Computed values

Within r²SCAN+D4, As1 Na2 Tl1 (space group P21/m) is found to have a volume of 25.5 Å³/atom.
Within GGA-PBEsol, As8 Sc1 Ti7 (space group Cm) is found to have a volume of 17.2 Å³/atom.
Ti6BSb2 (space group P-62m) was studied in PET-OMat-S (machine-learned potential), where its volume equals 16.8 Å³/atom.
Within PET-OMAD-S (machine-learned potential), Ga1 Ir4 Sc5 (space group P4/mmm) is found to have a volume of 16.6 Å³/atom.
Sr2GeF8 (space group C2/m) was studied in GGA-PBEsol, where its volume equals 14.7 Å³/atom.
HfZr3W4Ag4 (space group I4mm) was studied in r2SCAN meta-GGA, where its volume equals 18.2 Å³/atom.
Within HSE06 hybrid DFT, LaIn2BiSe4 (space group P2/m) is found to have a volume of 30.6 Å³/atom.
Br2 Cl1 Cs3 (space group P-3m1) was studied in r2SCAN meta-GGA, where its volume equals 46.9 Å³/atom.
Al5 P2 Sb3 (space group Imm2) was studied in MACE-MPA-0 (machine-learned potential), where its volume equals 25.7 Å³/atom.
Cu3 Ni5 Ru1 (space group Imm2) was studied in HSE06 hybrid DFT (remark: doubtful: the cell isn't fully relaxed), where its volume equals 12.1 Å³/atom.
Co1 P1 Te1 (space group P213) was studied in PET-OMat-S (machine-learned potential), where its volume equals 16.6 Å³/atom.
La3IrPt2 (space group C2/m) was studied in GGA-PBEsol, where its volume equals 25.2 Å³/atom.
Sr2HfBiO6 (space group P21/c) was studied in MACE-MPA-0 (machine-learned potential), where its volume equals 15.0 Å³/atom.
Within GGA-PBEsol, Fe1 Ge2 Nb1 Sc1 (space group C2/m) is found to have a volume of 15.8 Å³/atom.
Within PET-MAD-S 1.6 (machine-learned potential), Au1 Mg1 Zn2 (space group I-4m2) is found to have a volume of 15.9 Å³/atom.
CsAuC2 (space group C2/m) was studied in GGA-PBEsol (remark: doubtful: it relaxed to a cell whose proportions differ from the given one's by over 8%), where its volume equals 29.0 Å³/atom.
Within GGA-PBEsol, Cu1 Si1 Sm1 (space group P63/mmc) is found to have a volume of 19.6 Å³/atom. In experiments on Cu1 Si1 Sm1 (P63/mmc), the volume is 19.39 Å³/atom (diffraction).
W2MoSe2S2Te2 (space group Cm) was studied in rev-vdW-DF2, where its volume equals 21.3 Å³/atom.
Co1 Fe4 Ni4 Pd5 (space group Pm) was studied in GGA-PBEsol, where its volume equals 12.4 Å³/atom.
Within rev-vdW-DF2, Bi2 S1 Se1 Te1 (space group C2/m) is found to have a volume of 29.9 Å³/atom.
F6 Ir1 Li1 (space group R-3) was studied in PET-OMat-S (machine-learned potential), where its volume equals 13.9 Å³/atom. When it is measured, the volume is 12.60 Å³/atom (diffraction).
Ag1 Cu2 Pd6 V3 (space group Cmmm) was studied in PET-MAD-S 1.6 (machine-learned potential), where its volume equals 14.2 Å³/atom.
Within r2SCAN meta-GGA, Nb1 Ru5 Ti4 (space group P4/mmm) is found to have a volume of 14.7 Å³/atom.
As1 F1 Sr1 (space group Cmcm) was studied in PET-MAD-S 1.6 (machine-learned potential), where its volume equals 20.8 Å³/atom.